When ordered Ge₀.₅Si₂.₅N₄ (space group Pm) (+2% (001) biaxial strain) is calculated with DFT (r2SCAN), the lattice constant a is 7.816 Å, the lattice constant b is 2.994 Å, the lattice constant c is 7.640 Å, the density is 3.512 g/cm³, the mean distance to the nearest neighbour is 1.745 Å and the shortest distance from N to its first shell of neighbours is 1.713 Å. When TaNbW₅Mo (space group R3m) is calculated with DFT (PBEsol) (remark: doubtful), the density of states within about 0.2 eV of the Fermi level is 0.381 states/eV per atom. When B₂NP (space group R-3m) is calculated with DFT (PBEsol), the density is 3.632 g/cm³, the mean distance to the nearest neighbour is 1.914 Å, the lattice constant a is 2.679 Å, the lattice constant c is 14.70 Å and the mean distance from the B site to its 6 nearest neighbours is 1.980 Å. When an ultrathin sheet of GeO (germanium monoxide) is calculated with DFT (r2SCAN), the mean electron mass is 0.63 electron masses. We ran PBE+D3(BJ) on 1T-SnSSe (+1.6% (0001) biaxial strain, out-of-plane dimension fixed) and found that its calculated band gap is 0.71 eV. Experimentally, SnSSe (alloy, P-3m1) has a band gap of 1.59 eV (nanostructure, diffuse reflectance). We ran DFT (PBE) on CuCr2O4 (space group Fd-3m) and found that its volume is 10.5 Å³ per atom. In the lab, CuCr2O4 (I41/amd) shows a volume of 10.13 Å³/atom (295 K, diffraction). When Zr5C2N3 (space group R-3m) (+3% biaxial strain in the (0001) plane) is calculated with PET-OMAD-S (machine-learned potential), the volume is 12.6 Å³ per atom. We ran PBE+D3(BJ) on WMo3Se8 (space group P-6m2) (-1% uniaxial strain along [1-100]) and found that its lattice constant a is 3.255 Å, its lattice constant c is 25.53 Å, its density is 7.776 g/cm³, its mean distance to the nearest neighbour is 2.521 Å, its shortest distance from W to its first shell of neighbours is 2.527 Å and its longest distance from W to its first shell of neighbours is 2.534 Å. We ran DFT (PBE) on an ultrathin sheet of RuNiI₆ and found that its largest spin moment on one atom is 0.462 μB. When ScGe2GaTe5 (space group P3m1) is calculated with DFT (LDA), the energy of formation is -0.41 eV per atom. When Al₄Te₂SeS (space group Pm) (+1% (100) biaxial strain) is calculated with HSE06@PBE, the calculated smallest direct gap is 2.103 eV. We ran DFT (LDA) on PbVCO (space group P3m1) (with the lattice vectors of PbSnCO) and found that its calculated band gap is 0.00 eV. When CaBi₂Pb (space group P4/mmm) is calculated with DFT (PBEsol), the density is 9.363 g/cm³, the mean distance to the nearest neighbour is 3.431 Å, the lattice constant a is 5.022 Å, the lattice constant c is 4.677 Å and the mean distance from the Ca site to its 12 nearest neighbours is 3.471 Å. When LaY2TiO6 (space group P3m1) is calculated with MACE-MPA-0 (machine-learned potential), the volume is 13.6 Å³ per atom. We ran SevenNet-0 (machine-learned potential) on Ag₆BSi₂ (space group P-62m) and found that its bulk modulus is 68 GPa. We ran DFT (PBEsol) on HgCuO (space group Cmme) (remark: without LO-TO splitting) and found that its top optical phonon is 649 cm⁻¹. We ran SCAN on W₂Mo (space group P-3m1) (+1.5% (0001) biaxial strain) and found that its density of states within about 0.2 eV of the Fermi level is 0.457 states/eV per atom and its mean Fermi velocity is 8.238 10⁵ m/s. When ZrLiSiAs (space group P4/nmm) is calculated with SevenNet-l3i5 (machine-learned potential), the shear modulus (Hill average) is 48.57 GPa, the Young's modulus (Hill average) is 123.2 GPa, the elastic constant C11 is 165.6 GPa, the elastic constant C12 is 72.07 GPa, the elastic constant C13 is 52.64 GPa and the elastic constant C33 is 125.2 GPa. We ran PET-OMat-S (machine-learned potential) on ordered Sn₀.₀₆₂₅Si₀.₄₃₇₅Ge₀.₅ (space group Pm) and found that its lowest optical phonon at the zone centre (negative if imaginary) is 42.58 cm⁻¹. We ran hybrid DFT (HSE06) on Sc₂GaAlO₆ (space group P-6m2) (-2.4% (0001) biaxial strain) and found that its calculated smallest direct gap is 5.213 eV. When L10 iron platinum (space group P4/mmm) (at 10 GPa) is calculated with PET-OMat-S (machine-learned potential), the volume is 12.7 Å³ per atom. Experiment gives FePt (P4/mmm) at ambient pressure a volume of 13.80 Å³/atom (diffraction). When B27 titanium monosilicide (at 5 GPa) is calculated with optB88-vdW, the density of states within about 0.2 eV of the Fermi level is 0.303 states/eV per atom. We ran DFT (LDA) on Cd₅HgS₂Se₄ (space group P3m1) (+0.8% (0001) biaxial strain) and found that its calculated smallest direct gap is 0.192 eV. When Pd₈In₃Sn (space group P-6m2) (at 8 GPa) is calculated with CHGNet 0.3.0 (machine-learned potential), the volume is 16.2 Å³ per atom.